compound; space group; case; lab value; method; remark; conduction band minimum below the vacuum level [eV]
AlGa2PAs2; Imm2; (100) surface, 8.0 Å film; -; revPBE; -; 3.9
WS2; P63/mmc; sheet, 2 layers; WS2 (R3m): electron affinity = 3.62 eV (film, 1 layer, inverse photoemission with UPS); DFT-LDA; -; 4.3
BiS3Sb; Cm; two-dimensional (2D) nanosheet, 2 layers; -; HSE06@PBE; doubtful; 4.7
(110)-oriented aluminium arsenide surface; -; 6.0 Å film; AlAs (zincblende, F-43m): electron affinity = 3.5 eV (298 K); r²SCAN+D3(BJ); -; 5.0
Pb4SSe2Te; Cm; two-dimensional (2D) nanosheet, 1 layer; -; HSE06@PBE; doubtful; 3.1
Mo2Se3Te; -; sheet; -; DFT-LDA; -; 3.9
BiSSbTe2; R3m; two-dimensional (2D) nanosheet, 1 layer; -; MS2; doubtful; 4.0
(11-20)-oriented AlInMgO4 surface; R3m; 6.6 Å film; -; DFT (PBE); -; 4.0
(11-20)-oriented rhombohedral aluminium carbide surface; -; 5.0 Å film; -; DFT-LDA; -; 4.6
(100)-oriented AsIn5N4 surface; Imm2; 7.3 Å film; -; DFT (PBE); -; 4.5
GeSi5; Imm2; (010) surface, 11.6 Å film, hydrogen-capped; -; DFT (PBE); -; 3.5
AlCl4Cr3O4; Amm2; two-dimensional (2D) nanosheet, 1 layer; -; rev-vdW-DF2; -; 5.0
(11-20)-oriented AlB2GaN4 surface; P3m1; 7.2 Å film; -; PBE0@PBE; -; 2.2
In3Al2As4Sb; R3m; (11-20) surface, 4.3 Å film; -; PBE+D3; -; 3.5
GaSb; -; (110) film, about 11 Å thick, with P for the outermost Sb; -; DFT (PBEsol); -; 4.7
anatase-type ZrO2; I41/amd; (001) surface, 16.2 Å film; ZrO2 (phase not stated): electron affinity = 2.4 eV; HSE06@PBE; -; 2.1
(110)-oriented β-mercuric sulfide surface; -; 6.2 Å film; -; PW91; -; 4.5
hafnium(IV) telluride; -; two-dimensional (2D) nanosheet; -; HSE06 hybrid DFT; -; 4.6
Bi3SbTe6; -; two-dimensional (2D) nanosheet; -; PBEsol+D3(BJ); -; 4.6
α-Hg2MoO4; C2/c; sheet, 1 layer; -; rev-vdW-DF2; -; 5.0
germanane (germanium monohydride); P-3m1; two-dimensional (2D) nanosheet, 2 layers; -; DFT-LDA; -; 3.9
(110)-oriented tin(IV) sulfide surface; I-42d; 7.6 Å film; SnS2 (P-3m1): electron affinity = 4.24 eV; RPBE+D3; -; 4.7
(010)-oriented monoclinic hafnium dioxide surface; P21/c; 10.4 Å film; HfO2 (phase not stated): electron affinity = 2.7 eV; DFT (PBE); -; 1.9
(001)-oriented caesium triiodide surface; Pnma; 15.7 Å film; -; MS2; -; 4.0
(010)-oriented CdMg2O4Zn surface; Cm; 8.4 Å film; -; r2SCAN meta-GGA; -; 3.8
(111)-oriented elemental silicon surface; -; 6.3 Å film, hydrogen-capped; -; DFT (PBEsol); -; 3.4
STe3W2; -; two-dimensional (2D) nanosheet; -; DFT (PBE); doubtful; 4.6
HfSnO4; P2/c; (001) surface, 7.9 Å film; -; PBE+rVV10L; -; 3.9
Sb2SeTe2; -; sulfur at the selenium position in a sheet, 1 in 7; -; MS2; doubtful; 4.3
SrCdF4; R-3m; (11-20) surface, 4.0 Å film; -; HSE06@PBE; -; 2.3
BrPZn2; R3m; two-dimensional (2D) nanosheet, 2 layers; -; r2SCAN meta-GGA; -; 3.8
(0001)-oriented corundum-type indium sesquioxide surface; R-3c; 7.3 Å film; In2O3 (Ia-3): electron affinity = 4.5 eV; r²SCAN+D4; -; 4.6